Simulation summary

r2SCAN gives ScTiPt4Al2 [P4/mmm] a density of states within about 0.2 eV of the Fermi level of 0.511 states/eV per atom.
vdW-DF2 predicts that Pb2SiS4 [P2_1/m] has a lowest optical phonon at the zone centre (negative if imaginary) of -55.02 cm⁻¹.
PBEsol gives CsKLiInCl6 [P3m1] (remark: doubtful: the cell and its end members may not have kept one structure) an energy of mixing from Cs2LiInCl6 and K2LiInCl6 in the P-3m1 structure of 1.170 meV/atom.
MACE-MPA-0 (machine-learned potential) gives CaPtPb2O6 [Cmmm] (+3% uniaxial strain along [100]) (remark: without LO-TO splitting) a top optical phonon of 525 cm-1.
HSE06 gives In4Se3 [R-3m] a calculated band gap of 0.00 eV. Experiment gives In4Se3 (Pnnm) a band gap of 0.65 eV.
r2SCAN+D3(BJ) predicts that ZrNI [P4/nmm] has a lowest optical phonon at the zone centre (negative if imaginary) of 18.81 cm⁻¹.
PBEsol predicts that NaVCl6 [R-3] has a shear modulus (Hill average) of 3.11 GPa, a Young's modulus (Hill average) of 8.02 GPa, an elastic constant C11 of 6.81 GPa, an elastic constant C12 of 2.72 GPa and an elastic constant C13 of 5.14 GPa.
r2SCAN gives BaAcGaO4 [I4mm] (remark: doubtful) a birefringence (extraordinary less ordinary index) of 0.025.
PBEsol gives Y2IrNi3 [R-3m] a calculated band gap of 0.00 eV.
BLYP predicts that Li2MgZnBi2 [P-4m2] has an elastic constant C44 of 19.17 GPa, a Poisson's ratio (Hill average) of 0.229, a longitudinal speed of sound in a polycrystal of 3.079 km/s, a transverse speed of sound in a polycrystal of 1.826 km/s and an elastic Debye temperature of 201.1 K.
r2SCAN predicts that TaNb5S6 [P-31m] (+3% biaxial strain in the (0001) plane) has a strain normal to the (0001) plane of -2.188 %.
PBEsol predicts that Sc2B [R-3m] (fixed Y2B cell) has a mean distance to the nearest neighbour of 2.408 Å and a mean distance from the Sc site to its 3 nearest neighbours of 2.408 Å.
rVV10 predicts that AgYTe2 [R3m] has a volume of 35.9 Å³/atom.
HSEsol+SOC predicts that ZrAuCuSn [Pmmm] has a density of states within about 0.2 eV of the Fermi level of 0.359 states/eV per atom and a mean Fermi velocity of 5.998 10⁵ m/s.
GFN1-xTB (tight binding) predicts that SnGe3Si6 [I-4m2] (-3% uniaxial strain along [110], other dimensions held) has an energy relative to the unstrained cell of 7.897 meV/atom and a uniaxial stress, positive in tension of -3.635 GPa.
PBEsol predicts that Ba3SrSSe3 [Pmmm] (remark: doubtful) has a mean electron mass of 0.40 m_e.